KTiPBr (space group R3m, No. 160) | DFT (PBEsol) | V/N 23.4 Å3/atom
MnSb$_4$ (space group C2/m, No. 12) | PET-OMat-S (machine-learned potential) | V/N 26.9 Å3/atom
Ge2CSi3N8 (space group Pm) | SevenNet-l3i5 (machine-learned potential) | V/N 10.6 Å3/atom
CsRbS3 (space group Cmc21) | DFT (PBEsol) | V/N 31.0 Å3/atom
Si$_3$GeSn$_2$ (space group I-4m2, No. 119) | MACE-MPA-0 (machine-learned potential) | V/N 25.5 Å3/atom
FeNi$_2$ (space group P2/m, No. 10) | DFT (PBEsol) | V/N 10.7 Å3/atom
cubic BaTiO$_3$ (space group Pm-3m, No. 221) | DFT (PBE) | V/N 13.1 Å3/atom [expt.: volume 13.61 Å³/atom (diffraction)]
SnSiO4 (space group P-421m) | rigid-ion Morse (force field) | V/N 10.1 Å3/atom
PtPdGeSi (space group Pmn2$_1$, No. 31) | PET-MAD-S 1.6 (machine-learned potential) | V/N 15.6 Å3/atom
2H-WSSe (space group P63mc) | MACE-MPA-0+D3(BJ) (machine-learned potential) | V/N 19.5 Å3/atom
Hg$_2$Zn$_2$Se$_2$TeS (space group R3m, No. 160) | DFT (PBE) | V/N 27.7 Å3/atom
Ta$_3$GeSi$_5$ (space group C2, No. 5) | DFT (PBEsol) | V/N 14.6 Å3/atom
monoclinic Ga$_2$S$_3$ | PET-OMAD-S (machine-learned potential) | V/N 21.3 Å3/atom [expt.: volume 21.34 Å³/atom (294 K, diffraction)]
Ni$_4$Si$_3$Ge (space group Pm, No. 6) | PET-OMat-S (machine-learned potential) | V/N 12.5 Å3/atom
TiSnO$_4$ (space group I-4m2, No. 119) | rigid-ion Morse (force field) | V/N 12.3 Å3/atom
ZrHfTi$_2$N$_4$ (space group C2/m, No. 12) | DFT (PBEsol) | V/N 10.5 Å3/atom